Simulation summary

According to DFT (PBEsol), YThNi4B4C2 (space group #65) has a bulk modulus B of 206 GPa.

According to DFT (PBE), the (100) facet of HfTiO4 (hafnium titanate) (space group #119) (3.9-Å-thick slab) has an electron affinity of 3.59 eV.

According to HSE06@PBE, ferroelectric LN (11-20) (7.6-Å-thick slab) has a computed minimum direct band gap of 4.634 eV. In experiments on bulk LiNbO3 (R3c), the smallest direct gap is 4.3 eV (single crystal, 298 K, direct transition).

At the DFT (PBEsol) level, WTeCrMoO12 (space group #75) (remark: doubtful: the cell and its end members may not have kept one structure) shows a formation energy referenced to the P4 phases of WTeMo2O12 and WTeCr2O12 of 24.77 meV/atom.

At the DFT (r2SCAN) level, MgZn2O3 (space group #156) shows a computed max. energy gap near EF of 1.686 eV and a computed HOMO-LUMO energy gap ΔEHL of 1.686 eV. Measurements on MgZn2O3 (alloy, P63mc) find a band gap of 3.99 eV (film, optical transmission).

According to r2SCAN+rVV10, WMo3SeTe7 (space group #156) has an a of 3.511 angstrom and a unit-cell parameter c of 28.10 angstrom.

At the DFT (PBEsol) level, a substitutional Sn impurity at the Ga site (Sn_Ga) in Li3Ga2 (space group #166) (site fraction 1/14) shows an a of 4.365 angstrom, a unit-cell parameter c of 13.88 angstrom, an average nearest-neighbor distance at the 14-coordinate dopant site of 2.941 angstrom and a relative change in volume per atom of 1.770 %.

At the rev-vdW-DF2 level, a (0001)-cut slab of LaCl3 (lanthanum(III) chloride) (≈9-Å-thick layer) shows an E_vac − E_VBM of 7.31 eV.

According to DFT (PBE), a (10-10)-cut slab of Ti (titanium) (~13 Å thick, outermost Ti replaced by Ta) has an electronic DOS in a window of about ±0.2 eV centered on the Fermi energy of 1.341 states/eV per atom.

At the DFT (PBE) level, a substitutional Mg impurity at the Na site (Mg_Na) in NaHF2 (sodium hydrogen difluoride) (space group #140) (site fraction 1/8) (remark: doubtful: it includes the strain energy of another functional's geometry) shows a substitution energy of 2.45 eV.

According to DFT-LDA, the (11-20) facet of AgInSe2 (silver indium diselenide) (space group #156) (8.6-Å-thick slab) has an electron affinity of 4.85 eV.

At the DFT (r2SCAN) level, rock-salt lanthanum monotelluride (space group #225) shows a computed energy gap of 0.00 eV. Experimentally, it has a band gap of 0 eV (NaCl type, a metal, no gap).

At the SCAN level, a substitutional Bi impurity at the Si site (Bi_Si) (site 2 of 3) in Si6GeC5 (space group #157) (dopant: Bi, 5.56%) shows a cell spin magnetic moment of 0.926 μ_B and a largest local magnetic moment (spin contribution) of 0.153 μ_B.

According to DFT-LDA, a (100)-cut slab of ThAgPO (approximately 8 Å thick, indexed in the ordered unit cell, with Hf on the outermost Th sites) has an E_vac − E_VBM of 4.25 eV.

According to DFT-LDA, Ba2BiPbO6 (space group #12) has an electronic DOS in a window of about ±0.4 eV centered on the Fermi energy of 0.098 states/eV per atom and a formation energy referenced to the C2/m phases of BaBiO3 and BaPbO3 of -6.925 meV/atom.

According to PET-OMat-S (machine-learned potential), AlInGaTe2S2 (space group #6) has an E_form of -0.40 eV atom⁻¹.

At the DFT (r2SCAN) level, SnSiGe2 (space group #115) shows a VRH shear modulus G of 47.11 GPa, a Hill Young's modulus EH of 114.7 GPa, a formation energy referenced to the F-43m phases of SiGe and SnGe of 49.92 meV/atom, a Poisson's ratio from the Hill-averaged bulk and shear moduli of 0.217, a vL (polycrystal) of 5.160 km s⁻¹ and a transverse acoustic velocity vT in polycrystalline form of 3.101 km s⁻¹.

At the SevenNet-l3i5 (machine-learned potential) level, a substitutional Sb impurity at the Cd site (Sb_Cd) in CsCdBr3 (caesium cadmium bromide) (space group #194) (site fraction 1/6) shows a substitution energy of 1.04 eV.

According to PBE0@PBE, a substitutional In impurity at the Ga site (In_Ga) in GaAl3As4 (space group #6) (site fraction 1/4) has a computed max. energy gap near EF of 2.405 eV and a computed HOMO-LUMO energy gap ΔEHL of 2.405 eV. As measured, undoped Ga0.25Al0.75As (alloy, F-43m) has a band gap of 2.0 eV (300 K, indirect, Schottky barrier photoresponse).

According to DFT (PBEsol), a substitutional As impurity at the Sn site (As_Sn) (site 1 of 3) in Au2CuSn3 (space group #164) (site fraction 1/18) has a substitution energy of 0.58 eV.

At the DFT (PBEsol) level, rock-salt lithium bromide (001) (8.3-Å-thick slab) shows a surface energy of 0.16 J/m².

According to DFT (PBEsol), In3Al2GaN6 (space group #8) has a harmonic average of the effective mass of holes over crystal directions of 0.271 m_0, a VRH shear modulus G of 72.91 GPa, a Hill Young's modulus EH of 189.8 GPa, a highest Gamma-point phonon wavenumber of the calculated cell of 703.1 cm^-1 and a formation energy referenced to the R3m phases of InGaN2 and InAlN2 of -0.358 meV/atom.

At the SevenNet-0+D3(BJ) (machine-learned potential) level, a two-dimensional (2D) nanosheet of brucite (MgH2O2) (layer number N = 1) shows an E_form of -1.78 eV atom⁻¹.

According to r2SCAN+D3(BJ), Ga4AlSb5 (11-20) (space group #160) (4.4-Å-thick slab) has an electron affinity of 3.87 eV.